According to PBE, TaHfN (P4/nmm) has a formation energy of -0.7 eV per atom. At the r2SCAN level, cubic Sn2ZrPbO6 (Fm-3m) shows a volume of 15 Å³ per atom. According to PBE, Er2Fe3CoSi4 (P-4m2) has a formation energy of -0.7 eV per atom. According to r2SCAN, HfCoSi (F-43m) (on the lattice of VCoSi) has a calculated band gap of 0.0 eV. At the HSE06 level, ScAlN2 (P-4m2) shows a calculated smallest direct gap of 4.191 eV. According to r²SCAN+rVV10, rhombohedral CoNiSi4 (R-3m) has a density of states within about 0.2 eV of the Fermi level of 0.162 states/eV per atom. At the PET-OMat-S (machine-learned potential) level, tetragonal Re2HgGa (P4/mmm) (remark: without LO-TO splitting) shows a highest zone-center phonon of 254 cm⁻¹. At the GFN1-xTB (tight binding) level, orthorhombic ordered Ga0.8Al0.2As0.8Sb0.2 (Imm2) (-1.2% uniaxial strain along [001]) shows a volume of 24 Å³ per atom. According to r²SCANh, Si (C2/m) (+0.8% biaxial strain in the (001) plane) (remark: doubtful: the step to a band edge, which was taken from another method's bands, may not hold here) has a calculated smallest direct gap of 1.030 eV. Measurements on unstrained Si (diamond, Fd-3m) find a smallest direct gap of 3.4 eV (approximate). At the LAK level, cubic Ag3CdNiSe4 (P-43m) (no spin) (remark: doubtful) shows an energy relative to the ferromagnetic start of 286.6 meV per Ni atom. According to PBE, alpha-salt of tartar (P6_3/mmc) (+1.5% uniaxial strain along [0001]) has a volume of 17 Å³ per atom. As measured, unstrained K2CO3 (P21/c) has a volume of 15.71 Å³/atom (diffraction). According to GFN1-xTB (tight binding), a nanosheet of moly disulfide (MoS2) (+1.6% biaxial strain in its plane) has an energy relative to the unstrained cell of 5.281 meV/atom and a mean in-plane stress, positive in tension of 1.650 N/m.